Simulation summary

[r2SCAN meta-GGA] CdCu in Pm-3m, cubic, in the unit cell of CuZn (remark: without LO-TO splitting): top zone-centre optical mode = 262 cm^-1
[DFT (PBE)] ordered Mg0.5Zn0.5O in P-4m2, tetragonal, +1.5% (001) biaxial strain: total energy per atom referenced to zero strain = 1.658 meV/atom, avg. in-plane stress (+ = tension) = 1.391 GPa
[r2SCAN+D3(BJ)] ordered GaSe0.625S0.375 in P3m1, trigonal: calculated E_g = 1.50 eV
[DFT (PBE)] Al4CuRu in P4/mmm, tetragonal: unit-cell parameter a = 4.313 Å, unit-cell parameter c = 5.432 Å, ρ_calc = 4.480 g/cm^3, ⟨d_NN⟩ = 2.541 Å
[revPBE] ordered Hf0.5Zr2.5Ti2Si3 in Amm2, orthorhombic (remark: doubtful: it includes the strain energy of another functional's geometry): E_f = -0.85 eV per atom
[MS2] Nb2Ni3Ag in R-3m: density of electronic states g(E) within roughly 0.2 eV on either side of the Fermi level = 0.885 states/eV per atom, degree of spin polarisation around E_F = 27.06 %, largest local spin magnetic moment μ_spin = 0.603 μ_B
[rev-vdW-DF2] GeBi2Sb2Te7 in P3m1, trigonal: unit-cell parameter a = 4.346 Å, unit-cell parameter c = 23.82 Å, ρ_calc = 6.934 g/cm^3, ⟨d_NN⟩ = 3.055 Å
[DFT (PBEsol)] indium monosulfide, isolated sheet, uniaxially strained in-plane by +1.5%, normal to a shortest lattice vector, remaining dimensions unchanged: VBM depth below vacuum = 6.31 eV
[SevenNet-0+D3(BJ) (machine-learned potential)] half-Heusler titanium nickel tin, +2.25% (001) biaxial strain (remark: without LO-TO splitting): top zone-centre optical mode = 223 cm^-1; vs experiment: unstrained TiNiSn (F-43m): highest zone-centre phonon 255 cm⁻¹ (Raman spectroscopy)
[HSEsol] WHfN2 in P4/mmm, tetragonal: calculated E_g = 0.00 eV
[DFT (PBE)] BiInS3, sheet: electron affinity (EA) = 4.75 eV
[DFT (PBEsol)] NbTiBa2O6 in P4/mmm, tetragonal (remark: without LO-TO splitting): top zone-centre optical mode = 595 cm^-1
[DFT (PBE)] PdPt in R-3m, rhombohedral, in the unit cell of CoPd: calculated E_g = 0.00 eV
[DFT (PBEsol)] Ta2PbBa3O9 in P-3m1, trigonal: atomic volume = 15.7 Å³/atom
[r2SCAN meta-GGA] AlInZnO4 in Imma, orthorhombic, shear strain of +2.25% between the [100] and [001] directions (remark: doubtful): hole effective mass (harmonic mean over directions) = 1.554 mₑ
[MACE-MPA-0 (machine-learned potential)] IrCo3Si4 in R3: single-crystal elastic constant C44 = 116.5 GPa, isotropic Poisson ratio (VRH) = 0.301, longitudinal sound velocity v_l (polycrystalline) = 6.820 km s⁻¹, transverse sound velocity v_t of the polycrystalline aggregate = 3.639 km s⁻¹, θ_D from elastic constants = 536.6 K